Comparing methods with experiment: volume

MgSb2H2F14 (Pnma)
- calculated, r²SCAN: 14.05 Å³/atom
- measured: 14.14 Å³/atom (diffraction)

C11H6ClO3P (P-1)
- calculated, PET-MAD-S 1.6+D3(BJ) (machine-learned potential): 11.2 Å³/atom
- calculated, LDA: 10.25 Å³/atom
- calculated, rVV10: 11.09 Å³/atom
- calculated, r2SCAN+D3(BJ): 11.11 Å³/atom
- calculated, r2SCAN+rVV10: 10.97 Å³/atom
- measured: 11.48 Å³/atom (143 K, diffraction)

UPSe (P4/nmm)
- calculated, LDA: 19.27 Å³/atom
- calculated, r2SCAN+rVV10: 21.44 Å³/atom
- calculated, r²SCAN: 21.77 Å³/atom
- calculated, PBE: 20.93 Å³/atom
- calculated, HSE06: 21.25 Å³/atom
- measured: 21.30 Å³/atom (diffraction)

Ba3MgSb2O9 (P63/mmc)
- calculated, PBE0: 14.27 Å³/atom
- calculated, B3LYP: 14.77 Å³/atom
- calculated, HSE06: 14.29 Å³/atom
- calculated, LDA: 13.69 Å³/atom
- calculated, PBE: 14.78 Å³/atom
- measured: 14.21 Å³/atom (diffraction)

C4H5BrN2S (Pca21)
- calculated, r2SCAN+rVV10: 12.7 Å³/atom
- measured: 13.18 Å³/atom (293 K, diffraction)

NaV3O8 (P21/m)
- calculated, PBE+U: 13.28 Å³/atom
- calculated, HSE06: 12.64 Å³/atom
- calculated, r2SCAN+rVV10: 12.65 Å³/atom
- calculated, r²SCAN: 13.07 Å³/atom
- measured: 14.65 Å³/atom (diffraction)

CuAl2O4 spinel
- calculated, HSE06: 9.42 Å³/atom
- calculated, PBEsol: 9.433 Å³/atom
- calculated, LDA: 9.12 Å³/atom
- calculated, r²SCAN: 9.42 Å³/atom
- calculated, PBE: 9.72 Å³/atom
- measured: 9.33 Å³/atom (diffraction)
- measured: 9.40 Å³/atom (diffraction)

NaCl-type YTe
- calculated, LDA: 27.37 Å³/atom
- calculated, HSE06: 28.9 Å³/atom
- calculated, r²SCAN: 29.29 Å³/atom
- calculated, PBEsol+SOC: 28.09 Å³/atom
- calculated, rSCAN: 29.23 Å³/atom
- measured: 28.30 Å³/atom (diffraction)